Computed values

When a (010)-oriented orthorhombic AgInS₂ surface (thickness t = 8.2 Å) is calculated with WC, the E_vac − E_VBM is 5.92 eV.
We ran PBEsol on a (112̄0)-oriented 2H-Ge surface (H-passivated thin film, t = 4.1 Å) and found that its E_vac − E_VBM is 5.38 eV.
When a 2D sheet of PbO (space group No. 31) (layer number N = 1) is calculated with r2SCAN+D3(BJ), the E_vac − E_VBM is 4.94 eV.
We ran rSCAN on a (110)-oriented KCl surface (thickness t = 11.0 Å) and found that its E_vac − E_VBM is 6.10 eV. In experiments on KCl (Fm-3m), the ionisation energy is 8.6 eV (slow-electron absorption).